Simulation summary

Within r2SCAN+U+rVV10, K2MnPdBr6 (P21/c) is found to have a calculated min. direct gap of 0.33 eV. In the lab, Na3P (P63/mmc) shows a volume of 23.32 Å³/atom (165 K, diffraction). Na3As-type sodium phosphide was studied in LAK, where its average volume per atom equals 22.4 A^3/atom. Within GGA-PBE, LiBeBO3 (P-1, triclinic) is found to have a D_calc of 2.37 g/cm3, a signed distance to the hull of all other phases (positive above) of 0 meV atom⁻¹ and a cohesive energy per atom of 6.00 eV per atom. Measurements on PdO2 (rutile, P42/mnm) find a density of 7.44 g/cm³ (powder, pycnometric). Within r²SCAN, palladium dioxide (Pnnm, orthorhombic) (NM calculation) is found to have a D_calc of 7.33 g/cm3 and a cohesive energy per atom of 3.71 eV per atom.